Computed values

We ran DFT (PBEsol) on Na4LiF5 (space group R-3m) (+1% uniaxial strain along [0001], other dimensions held) and found that its computed smallest direct gap is 6.306 eV. When inverse spinel dicadmium stannate (space group Imma) is calculated with HSE06@PBE, the computed smallest direct gap is 1.808 eV. We ran HSE06 hybrid DFT on InP (indium monophosphide) (space group P6_3mc) (at the lattice parameters of InAs) and found that its computed smallest direct gap is 0.608 eV. Experiment gives InP (P63mc) a band gap of 1.42 eV (nanostructure, 300 K, photoluminescence). We ran PBE0@PBE on AgGaSeS (space group I212121) (-2% biaxial strain in the (001) plane) and found that its computed smallest direct gap is 2.527 eV. Experiment gives AgGaSeS (alloy, I-42d) a band gap of 2.33 eV (nanostructure, UV-vis absorption edge extrapolation). We ran HSE06 hybrid DFT on HfAu4S4 (space group I-42m) and found that its computed smallest direct gap is 0.683 eV. We ran DFT (PBE) on ZnPbSeTe (space group R3m) and found that its computed smallest direct gap is 0.915 eV. When Al6P3As2Sb (space group C2) (sheared by +1.2% between the [010] and [001] axes) is calculated with DFT (PBEsol), the computed smallest direct gap is 1.017 eV. We ran GW (G0W0@PBE) on cubic strontium difluoride (4 GPa) and found that its computed smallest direct gap is 10.35 eV.